aluminium(I) oxide (space group No. 141) (lattice parameters set to Sc$_2$O values) was studied in OFR2, where its density of states N(E) averaged over approximately E$_F$ ± 0.2 eV equals 0.303 states/eV per atom.

CuRh$_8$ (space group No. 139) was studied in PET-OMat-S (machine-learned potential), where its average volume per atom equals 13.9 Å³/atom.

CFe$_2$NiZn (space group No. 123) (120° spin spiral) was studied in DFT (PBEsol), where its mean nearest-neighbour distance equals 2.013 angstrom.

Within r2SCAN-L, Cu$_3$P$_2$Y (space group No. 164) is found to have a density of states N(E) averaged over approximately E$_F$ ± 0.2 eV of 0.066 states/eV per atom.

Within DFT (PBEsol), In$_3$Np (space group No. 221) is found to have an average volume per atom of 23.6 Å³/atom.

Within HSE06 hybrid DFT, TaMoIrRh (space group Pmmm) (on the lattice of WMoIrRh) is found to have a bulk modulus of 351 GPa.

As measured, unstrained UCoGa (P-62m) has a saturation moment per atom of 0.1867 μB (1.8 K, spontaneous magnetisation along c). Within r2SCAN meta-GGA, UCoGa (space group P-62m) (+2.4% biaxial strain in the (0001) plane, other dimensions held) (remark: doubtful) is found to have a net magnetic moment μ of 0.54 μ_B/atom.

Within mBEEF, C10H8N2O2Te (space group P-1) is found to have a conduction-band effective mass of 4.09 m_e.